Simulation summary

α-ZrNCl [Pmmn] | r²SCAN+D4 | magnetic moment per atom: 0.00 μB per atom
tetragonal magnesium indium telluride [I4̄2m], start: r²SCAN | G0W0 from r²SCAN | G0W0-corrected r2SCAN minimum direct band gap: 1.85 eV | difference between the direct and fundamental band gaps (G0W0 from r2SCAN): 0.00 eV
cubic BiAgPd₂ [Fm3̄m] | DFT-r2SCAN | plasma energy ħω_p (r2SCAN): 5.93 eV | r2SCAN square-wire resistivity ρ (w = 8 nm, T = 300 K): 36.7 μΩ cm | resistivity due to phonon scattering at 77 K, calculated with Ziman's formula: 5.39 μΩ cm | temperature coefficient of the phonon-limited resistivity at room temperature in r2SCAN: 0.338 % per K | τ_Drude (300 K, r2SCAN): 6.1 fs | resistivity anisotropy ρ_max/ρ_min (r2SCAN): 1
trigonal Pt₂TlSe₃ [P3̄m1] | r²SCAN+rVV10 | magnetic moment per atom: 0.00 μB per atom
monoclinic TiGe₂OF₆ [C2] | DFT-HSE06 | calculated min. direct gap: 4.86 eV
Cs2NaAlSb2 [Ibam] | r²SCAN, of the electrons alone, at long wavelengths | index of refraction: 2.555 | n_max − n_min: 0.442
WOCl4 [I4] | rev-vdW-DF2 | calculated band gap Eg: 1.83 eV
rhombohedral InGeF₆ [R3̄] | r²SCAN+rVV10 | magnetic moment per atom: 0.00 μB per atom
hexagonal Mo₃Mg₂O₈ [P6₃mc] | an independent-particle absorption spectrum (r²SCAN, shifted to HSE06's gap) | optical anisotropy Δn (589 nm): 0.683 | refractive index n (λ = 589 nm): 2.66 | calculated optical absorption edge minus bandgap: 0.00 eV
trigonal CuLuTe₂ [P3m1] | r²SCAN+rVV10 | D_calc: 7.63 g/cm^3 | energy above the lowest-energy combination of other phases: 37 meV per atom | E_coh: 4.39 eV per atom
Sc2PtAu [P4/mmm] | DFT-r2SCAN | cell volume per atom: 18.5 Å^3/atom
Li7In [Fm-3m] | isotropic Eliashberg theory in r²SCAN | r2SCAN-based critical temperature within the isotropic Migdal–Eliashberg formalism: 1.3 K
tetragonal AuZr₃H₂ [P4₂/mmc] | DFT-r2SCAN | formation energy from the elements: -0.47 eV per atom
ScNb2Al [Fm-3m] | r²SCAN+rVV10 | D_calc: 5.79 g/cm^3 | energy above the lowest-energy combination of other phases: 375 meV per atom | E_coh: 5.27 eV per atom | density of states at the Fermi level: 1.17 per eV per atom
rhombohedral rubidium tin bromide [R3c] | r²SCAN+rVV10 with independent particles and HSE06's gap, at 589 nm | birefringence at 589 nm (if below the direct band gap): 0.119 | refractive index at 589 nm (for photon energies below the direct gap): 2.26
WO2 [I41/amd] | DFT-r2SCAN | formation energy from the elements: -1.88 eV per atom; vs lab value: WO2 (monoclinic, P21/c): formation enthalpy -589.5 kJ/mol, or -2.037 eV/atom (298 K)
Ba2PbSb2 [Immm] | r²SCAN+rVV10, for the best-conducting or the mean polarisation | photon energy at which the interband ε2 reaches 1 for the best-conducting or the mean polarization: 0.41 eV
LaCu4AuP2 [P4/mmm] | DFT-r2SCAN | cell volume per atom: 17.1 Å^3/atom
orthorhombic rhodium monoarsenide [Pnma] | DFT-r2SCAN | cell volume per atom: 15.6 Å^3/atom; vs lab value: volume 15.09 Å³/atom (diffraction)
Sr3AsF3 [Pm-3m], element: Sr | a learned potential, harmonic, on a structure that the potential relaxed and DFT didn't | frequency of the softest zone-centre optic mode with a machine-learning interatomic potential (negative when imaginary): -133 cm-1 | ML-potential frequency of the top Gamma-point phonon excluding the LO shift: 259 cm-1 | minimum phonon frequency over cell-doubling q-points with a machine-learned interatomic potential (negative values denote imaginary frequencies): -131 cm-1 | MLIP minimum phonon frequency ω_min (negative if imaginary, otherwise 0): -133 cm-1 | upper limit of the phonon spectrum predicted by an ML potential: 303 cm-1
monoclinic thorium diselenide [P2₁/m] | DFT-r2SCAN | electronic contribution to the dielectric constant: 7.35 | lowest optical phonon frequency: 63 cm-1 | wavenumber of the highest vibrational mode at the Brillouin zone center with TO–LO splitting: 216 cm-1 | total hyperbolic bandwidth: 45 cm-1 | frequency of the softest polar mode: 116 cm-1
cubic AuCa [Pm3̄m] | DFT-r2SCAN | magnetic moment per atom: 0.00 μB per atom
half-Heusler BiPdSc | r²SCAN+rVV10 | calculated min. direct gap: 0.62 eV
orthorhombic copper germanium sulfide [Cmc2₁] | DFT-r2SCAN | static dielectric constant κ: 12.4
Li2HgBeF6 [C2] | DFT-r2SCAN | magnetic moment per atom: 0.00 μB per atom
Tl2FeIF4 [Amm2] | r²SCAN, averaged at 300 K | ⟨mh*⟩: 0.73 m0
monoclinic VZnSrN₃ [Cc] | BEEF-vdW | D_calc: 4.73 g/cm^3
triclinic RbHTeO₃ [P1] | DFT-PBEsol | calculated band gap Eg: 3.44 eV
orthorhombic MgBaH₂F₂ [Cmc2₁] | r²SCAN+rVV10 | D_calc: 3.94 g/cm^3 | E_coh: 4.02 eV per atom
orthorhombic La₃Te₄Br [Pnma] | DFT-r2SCAN | formation energy from the elements: -1.88 eV per atom
alpha-bismuth triborate | DFT-HSE06 | calculated min. direct gap: 5.85 eV | bandgap calculated with spin–orbit coupling (SOC): 4.92 eV; vs lab value: band gap 4.55 eV (single crystal)
cubic silicon diphosphide | r²SCAN, from the optical spectrum | ωp,intra: 2.80 eV